Simulation summary

monoclinic HgScOSe [C2/m, No. 12] was studied in TM, where its mean atomic volume equals 19 Å³/atom.

grumiplucite (HgBi2S4) was studied in PET-OMat-S+D3(BJ) (machine-learned potential), where its mean atomic volume equals 25 Å³/atom. Experiment gives it a volume of 25.32 Å³/atom (diffraction).

tetragonal PtCu2Al [P4/mmm, No. 123] was studied in LDA, where its mean atomic volume equals 12 Å³/atom.

orthorhombic AlGa4N3O3 [Pmm2, No. 25] was studied in r²SCAN50, where its mean atomic volume equals 12 Å³/atom.

rhombohedral LaCo [R-3m, No. 166] was studied in optB88-vdW, where its mean atomic volume equals 25 Å³/atom.

Within TPSS, BaTiN2 [P4/nmm] is found to have a mean atomic volume of 16 Å³/atom.

Within HSE06, tetragonal AgInTe2 (silver indium telluride) [I-42d, No. 122] (-0.8% isotropic strain within the (100) plane) is found to have a mean atomic volume of 34 Å³/atom. Measurements on unstrained AgInTe2 (I-42d) find a volume of 33.02 Å³/atom (diffraction).

tetragonal LaOsSi3 [I4mm, No. 107] was studied in optB86b-vdW, where its mean atomic volume equals 18 Å³/atom.

Within r²SCAN-L, Ni3Si [I4/mmm] is found to have a mean atomic volume of 11 Å³/atom.

Ge4S2Se5Te [P3m1] was studied in r²SCAN+D3(BJ), where its mean atomic volume equals 23 Å³/atom.

Within BEEF-vdW, rhombohedral Mg3CdPd6Si2 [R3m, No. 160] is found to have a mean atomic volume of 17 Å³/atom.

orthorhombic Mg2CuIn [Cmmm, No. 65] was studied in vdW-DF3-opt1, where its mean atomic volume equals 19 Å³/atom.

Within PET-MAD-S 1.6+D3(BJ) (machine-learned potential), monoclinic GeSiCSn [Cc, No. 9] (at 2.5 gigapascals) is found to have a mean atomic volume of 17 Å³/atom.

Within N12, orthorhombic AlCoRhNi [Pmmm, No. 47] is found to have a mean atomic volume of 12 Å³/atom.

Within GFN1-xTB (tight binding), trigonal SiSn [P3m1, No. 156] is found to have a mean atomic volume of 27 Å³/atom.

BaHfP2O8 [P-3m1] was studied in PBEsol, where its mean atomic volume equals 15 Å³/atom.

monoclinic Sr5MgO6 [C2/m, No. 12] (+1% isotropic strain within the (100) plane) was studied in r2SCAN, where its mean atomic volume equals 16 Å³/atom.

Within HSE06, tetragonal NiPt2 [I4/mmm, No. 139] is found to have a mean atomic volume of 14 Å³/atom.

Within r2SCAN, tetragonal BaZnGa2Ge [I-4m2, No. 119] is found to have a mean atomic volume of 22 Å³/atom.

Within BLYP, orthorhombic Mg6ZnSn [Amm2, No. 38] is found to have a mean atomic volume of 23 Å³/atom.

monoclinic VIr [C2/m, No. 12] was studied in MACE-MPA-0 (machine-learned potential), where its mean atomic volume equals 14 Å³/atom. Experiment gives VIr (P4/mmm) a volume of 14.00 Å³/atom (diffraction).

Within r2SCAN, tetragonal Sc6CoNi3Zn2 [I4mm, No. 107] (remark: doubtful: the cells may be in different spin or electronic states, so their differences needn't come from the stated change) is found to have a mean atomic volume of 16 Å³/atom.

orthorhombic Ti2Nb [Cmcm, No. 63] was studied in PBEsol, where its mean atomic volume equals 17 Å³/atom.

Within MACE-MPA-0+D3(BJ) (machine-learned potential), monoclinic In3AsS3 [Cm, No. 8] (uniaxially strained by +4.5% along [001]) is found to have a mean atomic volume of 28 Å³/atom.

cubic Rh4Sn3Pb5 [P-43m, No. 215] was studied in PBEsol, where its mean atomic volume equals 23 Å³/atom.

Within rVV10, rhombohedral LiRuSb2O6 [R3, No. 146] is found to have a mean atomic volume of 13 Å³/atom.

Within r2SCAN, trigonal LaYCu2S4 [P-3m1, No. 164] is found to have a mean atomic volume of 28 Å³/atom.

tetragonal Ir6SiGe [I-42m, No. 121] (uniaxially strained by +2.25% along [001]) was studied in r²SCAN-L, where its mean atomic volume equals 14 Å³/atom.

Within r2SCAN, trigonal barium disilicide (uniaxially strained by +2.4% along [0001]) is found to have a mean atomic volume of 26 Å³/atom. Experiment gives unstrained BaSi2 (P-3m1) a volume of 25.20 Å³/atom (diffraction).

monoclinic gallium oxide was studied in PET-MAD-S 1.6 (machine-learned potential), where its mean atomic volume equals 11 Å³/atom. Experiment gives it a volume of 10.44 Å³/atom (273 K, diffraction).

Within r2SCAN, Ba2Zn2SiIn [P-6m2] is found to have a mean atomic volume of 30 Å³/atom.

Within r²SCAN+D3(BJ), HgB2Si8N8 [P-3m1] is found to have a mean atomic volume of 19 Å³/atom.